First-principles data

We ran LDA (VWN) on hcp Al (uniaxial [0001] strain of +0.8%) and found that its density of states within about 0.2 eV of the Fermi level is 0.408 states/eV per atom and its mean Fermi velocity is 15.21 10⁵ m/s.

When PdCu3 (space group P6_3/mmc) is calculated with r2SCAN meta-GGA, the resistivity from phonons at 300 K (in the basal plane) is 3.035 μΩ cm, the resistivity from phonons at 300 K (along c) is 2.854 μΩ cm, the electron-phonon coupling constant λ is 0.124 and the electrons' mean free path at 300 K is 31.10 nm.

We ran r2SCAN meta-GGA on Ca4AsTe2Cl (space group I4/mmm) (remark: without LO-TO splitting) and found that its highest zone-center phonon frequency is 214 cm-1.

When CdZn3Te4 (space group P3m1) is calculated with GGA-PBEsol, the volume is 29.4 Å³/atom.

When LuScSe2 (space group P4/mmm) is calculated with PET-OMat-S (machine-learned potential), the formation energy is -1.58 eV/atom.

We ran r²SCAN50 on AuCrS2 (space group R-3m) (ε_biax = +2% in the (10-10) plane) and found that its volume is 19.8 Å³/atom. Measurements on unstrained AuCrS2 (R3m) find a volume of 18.78 Å³/atom (diffraction).

When CsMgN3O6 (space group R3) is calculated with GGA-PBEsol, the formation energy is -0.98 eV/atom.

We ran HSE06 hybrid DFT on Fr2Ag3I2Br3 (space group C2/m) and found that its calculated band gap is 3.39 eV.